Simulation summary

hexagonal Ni$_{3}$W$_{4}$ [P6/mmm] by DFT (PBEsol) (remark: without LO-TO splitting) => highest-frequency Γ mode without LO–TO splitting 378 cm^-1
tetragonal Bi$_{2}$Mn$_{2}$Ba [I4/mmm], at 0.5 GPa by DFT (PBEsol) => average DOS within approximately ±0.2 eV of the Fermi level 0.134 states/eV per atom, largest local spin magnetic moment μ$_{spin}$ 3.800 μ_B [measured: Bi2Mn2Ba (ThCr2Si2-type, I4/mmm) at ambient pressure: ordered moment = 3.83 μB (single crystal, for Mn, 4 K, single-crystal neutron diffraction)]
tetragonal NbLa$_{2}$AsO$_{8}$ [I$\bar{4}$m2], +2% biaxial strain in the (100) plane, other dimensions held by DFT (r2SCAN) => calculated E$_{gap}$ 4.8 eV
rhombohedral GaIn$_{6}$NAs$_{6}$ [R3m] by PET-OMAD-S (machine-learned potential) => E$_{f}$ 0.0 eV atom⁻¹
hexagonal Cu$_{6}$AgSi [P$\bar{6}$m2] by PET-MAD-S 1.6 (machine-learned potential) => compression modulus 134 GPa
CuKCs$_{2}$F$_{6}$ double perovskite, -2.4% biaxial strain in the (111) plane by MACE-MPA-0 (machine-learned potential) => atomic volume 18 Å³ per atom
Al6SbAsTe4 [C2/m] by DFT (PBEsol) => average DOS within approximately ±0.4 eV of the Fermi level 0.278 states/eV per atom, Voigt–Reuss–Hill shear modulus 32.20 GPa, E$_{Hill}$ 83.05 GPa, highest phonon frequency at q = 0 for the cell used in the calculation 292.4 cm^-1, ΔH$_{mix}$ relative to Al$_{3}$SbTe$_{2}$ (Immm) and Al$_{3}$AsTe$_{2}$ (Immm) 1.985 meV per atom, isotropic Poisson ratio (VRH) 0.289
ScInBiO2 [I4mm], +2.4% biaxial strain in the (001) plane, other dimensions held by DFT (PBEsol) => average DOS within approximately ±0.2 eV of the Fermi level 0.238 states/eV per atom, strain energy per atom 12.60 meV per atom, average in-plane stress (tensile positive) 4.425 GPa